First-principles data

We ran r2SCAN meta-GGA on Na₂RhGaH₆ [Fm-3m, no. 225] and found that its V/N is 9.8 Å^3/atom.
When Li₄PdPt₃ [P-6m2, no. 187] is calculated with r²SCAN+rVV10, the V/N is 13.4 Å^3/atom.
When PbGaI₅ [P4/n, no. 85] is calculated with r²SCAN+rVV10, the V/N is 41.9 Å^3/atom.
We ran r²SCAN+rVV10 on NaHCl₂ [C2/m, no. 12] and found that its V/N is 21.3 Å^3/atom.
We ran r2SCAN meta-GGA on half-Heusler ZrRhBi and found that its V/N is 21.9 Å^3/atom.
We ran r2SCAN meta-GGA on CoPS [Pmn2₁, no. 31] and found that its V/N is 13.4 Å^3/atom.
We ran r2SCAN meta-GGA on Sr₃P₂ [P-3m1, no. 164] and found that its V/N is 31.6 Å^3/atom.
When BiSe [P4/nmm, no. 129] is calculated with r²SCAN+rVV10, the V/N is 28.4 Å^3/atom. In experiments on BiSe (Fm-3m), the volume is 26.87 Å³/atom (diffraction).
We ran r²SCAN+rVV10 on Na₂WO₄ [C2/c, no. 15] and found that its V/N is 12.3 Å^3/atom. In the lab, Na2WO4 (Fd-3m) shows a volume of 13.59 Å³/atom (298 K, diffraction).
We ran r2SCAN meta-GGA on Sr₂RhH₆ [Fm-3m, no. 225] and found that its V/N is 12.2 Å^3/atom.
When Mg₃Ga [P6₃/mmc, no. 194] is calculated with r2SCAN meta-GGA, the V/N is 20.0 Å^3/atom.
We ran r2SCAN meta-GGA on TmOs₃B₂ [P6/mmm, no. 191] and found that its V/N is 13.1 Å^3/atom.
We ran HSE06+D3 on Zn₂SiH₂F₆ [Cmce, no. 64] and found that its V/N is 12.6 Å^3/atom.
We ran r2SCAN meta-GGA on Ba₂ZrPoO₆ [Fm-3m, no. 225] and found that its V/N is 16.0 Å^3/atom.
When SrPt₃Sb [P4mm, no. 99] is calculated with r2SCAN meta-GGA, the V/N is 21.3 Å^3/atom.
When Ba₃Sn₂S [Cmmm, no. 65] is calculated with r2SCAN meta-GGA, the V/N is 38.2 Å^3/atom.
When Li2WO4·H2O [P21] is calculated with r2SCAN meta-GGA, the V/N is 12.3 Å^3/atom.
We ran HSE06 hybrid DFT on CaIn₂O₄ [Cm, no. 8] and found that its V/N is 13.8 Å^3/atom.
We ran r2SCAN meta-GGA on NaAlSi3O8 [P-1] and found that its V/N is 12.8 Å^3/atom. In experiments on NaAlSi3O8 (P-1), the volume is 12.69 Å³/atom (13 K, diffraction).
When PtCuBe [Cmcm, no. 63] is calculated with r2SCAN meta-GGA, the V/N is 11.6 Å^3/atom.
We ran rev-vdW-DF2 on rhombohedral Bi₂Se₃ and found that its V/N is 29.0 Å^3/atom. In the lab, it shows a volume of 28.38 Å³/atom (diffraction).
When Sr₂In [I4/mmm, no. 139] is calculated with r2SCAN meta-GGA, the V/N is 41.0 Å^3/atom.
We ran r2SCAN meta-GGA on ZrCu₂Si₂ [I4/mmm, no. 139] and found that its V/N is 14.2 Å^3/atom.
When GdIrBeH₂ [P6₃/mmc, no. 194] is calculated with r2SCAN meta-GGA, the V/N is 11.9 Å^3/atom.